hexagonal niobium tungsten titanium carbide NbW$_4$TiC$_6$ (P-6m2) by r2SCAN -> volume 10.6 A^3/atom
tetragonal Sr-La-Hg compound SrLa$_2$Hg$_3$ (P4/mmm) by PET-OMAD-S (machine-learned potential) -> B$_0$ 47 GPa
Y2C electride (R-3m) by HSE06 -> density of states within about 0.4 eV of the Fermi energy 0.524 states/eV per atom
half-Heusler LuPdBi by HSE06 -> volume 24.1 A^3/atom
tetragonal strontium copper telluride SrCu$_2$Te$_2$ (I4/mmm), uniaxial strain ε = +1.2% along [100] by rev-vdW-DF2 -> strain energy per atom 0.958 meV atom⁻¹, uniaxial normal stress (compression negative) 1.029 GPa
rhombohedral SrCaMgN$_6$C$_6$O$_6$ (R3) by vdW-DF2 -> volume 10.9 A^3/atom
tetragonal Rh-Cu compound Rh$_5$Cu (P4/mmm) by r2SCAN -> ab-plane electron-phonon resistivity at 300 K 8.686 μΩ cm, phonon resistivity ρ$_{ph}$ parallel to c at T = 300 K 10.56 μΩ cm, dimensionless electron–phonon coupling λ$_{el}$-ph 0.381, 300 K electron mean free path 5.645 nm
SrSiO3 (Pm-3m), at 15 GPa by HSE06+BSE -> BSE refractive index at 589 nm 1.981; vs experiment: SrSiO3 (monoclinic) at ambient pressure: refractive index = 1.637 (at 589 nm, larger of two listed indices)
GaAl2N3 (P-3m1), +3.6% shear strain between [0001] and [1-100] by PBEsol -> computed lowest direct band-gap energy E$_{dir}$ 3.713 eV; vs experiment: GaAl2N3 (alloy, P63mc): band gap = 4.87 eV (film, optical transmittance and reflectance)
trigonal Nb-V-W compound NbVW (P3m1) by r2SCAN -> electrical resistivity at 300 K 16.4 μΩ cm
tetragonal cadmium gallium oxide (P-42m), under biaxial strain of -1.2% in the (001) plane by PBEsol -> computed lowest direct band-gap energy E$_{dir}$ 1.458 eV; vs experiment: unstrained CdGa2O4 (Fd-3m): band gap = 3.5 eV (powder, diffuse reflectance)
orthorhombic Nb-Mo compound Nb$_3$Mo$_5$ (Amm2) by PET-OMat-S (machine-learned potential) -> lowest optical phonon frequency at Γ (imaginary shown as negative) 136.9 cm^-1